Simulation summary

TiSnS2Se2 [No. 156], neutral Sn-on-Ti antisite (Sn(Ti)), 24-atom simulation cell | rev-vdW-DF2 | near-Fermi-level density of states (DOS, window half-width ≈ 0.4 eV): 0.167 states/eV per atom
Ta4N5 [I4/m], (001) surface, 4.3 Å film | r²SCAN (remark: doubtful) | near-Fermi-level density of states (DOS, window half-width ≈ 0.2 eV): 0.139 states/eV per atom
Ti2HfCN2 [No. 156], neutral B interstitial (B(i)), 24-atom simulation cell | vdW-DF2 | near-Fermi-level density of states (DOS, window half-width ≈ 0.4 eV): 0.310 states/eV per atom
CuIn2Al3O8 [No. 1] | PBE | a: 3.269 Å | lattice parameter b: 5.744 Å | c-axis lattice parameter: 8.703 Å
WGeSi [I4mm], (110) surface, 4.6 Å film | vdW-DF | theoretical band gap: 0.0 eV
Cu4Al [R-3m], (10-11) surface, 9.2 Å film | PBE+D2 | theoretical band gap: 0.0 eV
Au2Cu2In3Sn [No. 156] | MACE-MPA-0 (machine-learned potential) | bulk elastic modulus: 67 GPa
(110)-oriented thortveitite-type indium pyrosilicate surface, 10.3 Å thick layer | LDA | VBM depth below vacuum: 7.6 eV
(010)-oriented Cu3Al surface [No. 11], 5.4 Å thick layer | PBEsol | surface energy γ: 1.7 J m⁻²
Sn2Ge3Si3 [No. 1], neutral Ge vacancy (V(Ge)) (next to 2 Ge and 2 Si), 32-atom cell, μ_i = μ_i(pure element) | PBEsol | formation enthalpy: 1.8 eV
BaCaZr2O6 [No. 123] | SevenNet-0 (machine-learned potential) | average volume per atom: 15 Å^3/atom
Hf3Ti2N5 [No. 166], neutral Hf vacancy (V(Hf)) (site 2 of 2), 40-atom cell, μ_i = μ_i(pure element) | PBE (remark: doubtful) | formation enthalpy: 2.6 eV
calcium magnesium disilicate [No. 148] | PBE+D4 (remark: doubtful) | direction-averaged hole mass m_h (harmonic mean): 5.001 m_e
Al2PAs [No. 8] | r²SCAN (remark: doubtful: it includes the strain energy of another functional's geometry) | formation enthalpy: -0.7 eV per atom
K2TaNbO6 [No. 6], neutral O vacancy (V(O)) (site 5 of 5), 30-atom simulation cell | PBEsol | largest displacement of a host atom: 0.293 Å
Ga2TeSe [No. 187], neutral Se vacancy (V(Se)), 32-atom simulation cell | vdW-DF-C09 | theoretical HOMO-LUMO energy gap ΔE_HL: 0.000 eV
Al4Te2SeS [No. 156], Zn replacing Al (Zn(Al)) (site 2 of 4), substitution level 1/16 | PBE+D3(BJ) (remark: doubtful: the moment doesn't fit the electron count, so bands are partly filled on this k-mesh) | net μ_spin per cell: 0.555 μ_B | largest atomic spin magnetic moment: 0.026 μ_B
TaGe2 [P6222], (0001) surface, 9.0 Å film | SevenNet-l3i5 (machine-learned potential) | surface energy γ: 1.3 J m⁻²
GeFe2O4 [Fd-3m] | LDA | formation enthalpy: -1.5 eV per atom
α-quartz GeO2 [P3121], (0001) surface, 9.5 Å film | PBEsol+SOC | theoretical smallest valence-to-conduction band gap at the same k-point: 3.599 eV; vs experimental value: bulk GeO2 (hexagonal, quartz type, P3121): band gap 6.6 eV
MgCd2ZnS4 [No. 156], Sb replacing Zn (Sb(Zn)), substitution level 1/4 | r²SCAN | net μ_spin per cell: 1 μ_B | largest atomic spin magnetic moment: 0.288 μ_B
PdNiGeSi [No. 25] | MACE-MPA-0 (machine-learned potential) (remark: without LO-TO splitting) | highest phonon wavenumber at q = 0 (without LO–TO splitting): 315 cm-1
Cu3Ti-type Cu3Sn | PET-OMat-S (machine-learned potential) | average volume per atom: 14 Å^3/atom; vs experimental value: volume 14.05 Å³/atom (diffraction)
TaMoTe3Se, sheet | WC | formation enthalpy: -0.3 eV per atom